| Compound | Symmetry | System | experiment | Theory | Remark | Result |
|---|---|---|---|---|---|---|
| rhombohedral Cd5S3Se2 | R3m, rhombohedral | biaxially strained by +2% in the (0001) plane | - | GGA-PBEsol | - | V/N 26.7 Å³ per atom |
| MgSiN2 | R3m | +1.5% biaxial strain in the (0001) plane | - | GGA-PBE | - | V/N 11.3 Å³ per atom |
| tetragonal SnSi3 | P-4m2, tetragonal | - | - | GFN1-xTB (tight binding) | - | minimum optical phonon frequency ω_min at the Γ point (imaginary modes negative) 73.39 cm^-1 |
| layered perovskite Sr2MoO4 | - | [110] axis strained by +2.4%, remaining dimensions unchanged | unstrained Sr2MoO4 (I4/mmm): band gap 0 eV (a metal, no gap) | GGA-PBE | - | calculated bandgap 0.00 eV |
| tetragonal Ba3ZrTi2O9 | P4/mmm, tetragonal | biaxially strained by +3% in the (100) plane | - | rigid-ion Morse (force field) | - | E_strained − E_unstrained 21.35 meV/atom; average in-plane normal stress (+ tensile, − compressive) 7.942 GPa |
| tetragonal Hf3ZrO8 | P-42m, tetragonal | biaxially strained by +1% in the (001) plane | - | GGA-PBE | - | conduction-band effective mass 0.91 mₑ |
| zinc-blende GaAs | F-43m | - | volume 22.59 Å³/atom (diffraction) | PBE+D3 | - | V/N 23.3 Å³ per atom |
| tetragonal CaCu2O2 | I4_1/amd, tetragonal | - | - | GGA-PBE | without LO-TO splitting | maximum zone-center phonon frequency (no LO-TO splitting) 601 cm^-1 |
| cubic dititanium carbide | - | biaxially strained by -3% in the (001) plane | - | LDA | - | calculated bandgap 0.00 eV |
| rhombohedral In4TeSe2S | R3m, rhombohedral | biaxially strained by -0.75% in the (0001) plane | - | PBE+D3(BJ) | - | V/N 29.6 Å³ per atom |
| rhombohedral Y2CoAgBi2 | R3m, rhombohedral | biaxially strained by -2% in the (0001) plane | - | GGA-PBEsol | - | E_strained − E_unstrained 9.004 meV/atom; average in-plane normal stress (+ tensile, − compressive) -3.126 GPa |
| monoclinic SnSi4Ge5 | Cm, monoclinic | - | - | GGA-PBE | - | lattice parameter a 13.41 Å; unit cell dimension b 4.048 Å; lattice constant c 9.911 Å; density 4.212 g/cm³; average distance from each atom to its closest neighbor 2.447 Å; cell angle beta (conventional cell) 119.4 ° |
| AsTaF8 | Cmmm | - | - | GGA-PBE | - | conduction-band effective mass 3.00 mₑ |
| orthorhombic germylene | P2_12_12_1, orthorhombic | - | - | GW (G0W0 from PBE) | - | calculated minimum direct band gap 2.051 eV |
| orthorhombic ruthenium diboride | - | +2.4% (001) biaxial strain, out-of-plane dimension fixed | - | MACE-MPA-0 (machine-learned potential) | - | minimum optical phonon frequency ω_min at the Γ point (imaginary modes negative) 133.1 cm^-1 |
| trigonal CaMg2Sb2 | P-3m1, trigonal | [1-100] axis strained by +2.4%, remaining dimensions unchanged | - | GGA-PBE | doubtful | average high-frequency dielectric constant 10.76; long-wavelength index of refraction (isotropic average) 3.280 |